Computed values

compound, symmetry, method, remark, calculated bandgap energy [eV], experiment
Cu2TiO3 (copper titanium oxide), #36, DFT-r2SCAN, -, 1.7, -
Tl2BeGeTe4, I-42m, DFT-HSE06, -, 0.8, -
MgSi2O5, #55, DD-RSH-CAM, -, 9.0, -
SiTeS, #14, DFT-HSE06, -, 2.8, -
TiRuSbO6, #149, DFT-HSE06, -, 1.8, -
MgGe2O5, #63, DFT-r2SCAN, -, 3.2, -
Sc3NiAl3Ge2 (scandium nickel aluminum germanide), #189, DFT-r2SCAN, -, 0.0, -
GaAl2Te3 (gallium aluminum telluride), #12, DFT-HSE06, -, 2.0, -
chalcopyrite ZnSiP2, I-42d, DD-r2SCANH with spin-orbit coupling, -, 2.0, "band gap = 2.15 eV (chalcopyrite, single crystal, 77 K, pseudodirect, lowest of three valence bands, polarized optical absorption)"
SmScSe3 (samarium scandium selenide), #62, DFT-HSE06, 4f levels left out, 2.2, -
BiTa2O6F, #74, G0W0 with spin-orbit coupling, -, 3.5, -
AgMgInTe3 (silver magnesium indium telluride), #8, G0W0 with spin-orbit coupling, -, 1.4, -
CaCu5-type YNi5, -, DFT-r2SCAN, -, 0.0, "band gap = 0 eV (Haucke compound, a metal, no gap)"
MgAlON, #29, DD-RSH-CAM, -, 5.6, -
YZr3N4 (yttrium zirconium nitride), #166, DFT-r2SCAN, -, 0.0, -
NaDyO2 (sodium dysprosium oxide), #15, DFT-r2SCAN, 4f levels left out, 4.9, -
ordered GeSe0.5S0.5, #2, DFT-HSE06, -, 1.5, "GeSe0.5S0.5 (alloy, Pnma): band gap = 1.28 eV (optical absorption)"
As2S5, #14, DFT-HSE06, -, 2.7, As2S5 (amorphous): optical gap = 2.2 eV (optical absorption edge)
Ag2HgGeTeS3, #8, r2SCAN+rVV10, -, 0.2, -
YScAl2C2O2, #166, DFT-HSE06, -, 1.4, -
Sr2PdO3 (strontium palladium oxide), #71, DFT-HSE06, -, 2.0, -
Mg2Ga2Se5 (magnesium gallium selenide), #164, an optimally tuned hybrid with spin-orbit coupling, -, 1.7, -
CdInSbTe, #160, DFT-HSE06, -, 0.8, -
Ca2TeCl2, #166, HSE06+D3, -, 3.3, -
LuBiO3, R3c, DFT-HSE06, -, 4.4, -
wurtzite-derived Zn3MoN4, -, QSGW, -, 3.8, -
ZnAlAsS, #160, DD-RSH-CAM with spin-orbit coupling, -, 2.5, -
La2ZrO5, Pnma, DFT-r2SCAN, -, 4.6, -
CuIn2Se3I, #8, DFT-r2SCAN, -, 0.5, -
Bi2AsS2, #12, DFT-HSE06, -, 0.7, -
BiSb3Te3, #160, DFT-HSE06, -, 0.0, -
orthorhombic BaCeO3, #62, DFT-HSE06, -, 4.1, band gap = 3.2 eV (perovskite)